Simulation summary

- Zn2In2S5 [P-3m1]: PBE+D3(BJ) V/N 19.3 Å³/atom [experiment: Zn2In2S5 (R3m): volume 22.00 Å³/atom (diffraction)]
- Zn4SnSiO8 [I-4]: SevenNet-0 (machine-learned potential) V/N 12.9 Å³/atom